DFT results

According to DFT (PBEsol), In$_4$P$_2$AsSb (space group Pm) has a volume per atom of 28.3 Å^3/atom.
At the SevenNet-0 (machine-learned potential) level, a neutral lead antisite on the niobium site (PbNb) in BaPbNb$_2$O$_6$ (space group Fm-3m) (30-atom host supercell, chemical potentials taken from the elemental phases) shows a formation energy E$_f$ of 3.18 eV.
At the PET-OMat-S+D3(BJ) (machine-learned potential) level, demicheleite-(Br) (BiSBr) shows an E$_{form}$ of -0.75 eV/atom. Experimentally, it has a formation enthalpy of -168.2 kJ/mol (powder, 298 K, decomposition pressure measurements).
According to r2SCAN meta-GGA, the (110) surface of zinc-blende AlAs (space group F-43m) (8.0 Å film) has a surface formation energy of 0.85 J/m2.
According to DFT (PBEsol), a neutral aluminum antisite on the selenium site (AlSe) in TlAlSSe (space group R3m) (28-atom supercell) has a mean outward displacement of first-shell atoms from the defect site of 0.176 Å and a maximum host-atom displacement Δr$_{max}$ of 0.180 Å.
At the DFT (PBE) level, zinc-blende AlN shows a unit-cell parameter a of 4.401 Å, a density ρ of 3.194 g/cm^3, a nearest-neighbor distance averaged over all atoms of 1.906 Å and an average distance from Al to its 4 nearest neighbors of 1.906 Å. When it is measured, a = 4.38 Å (zincblende). When AlN (phase not stated) is measured, the density is 3.26 g/cm³ (298 K, hexagonal).
At the DFT (PBE) level, a (010)-oriented IrCu$_5$Al$_4$ surface (space group C2/m) (t$_{film}$ = 6.0 Å) shows a WF of 4.68 eV.
At the r2SCAN meta-GGA level, a neutral Si-on-Ge antisite (site 1 of 2) in Ge3SiO8 (space group Cmmm) (24-atom cell) shows a calculated width of the largest electronic gap close to E$_F$ of 2.561 eV and a calculated HOMO-LUMO gap of 2.561 eV.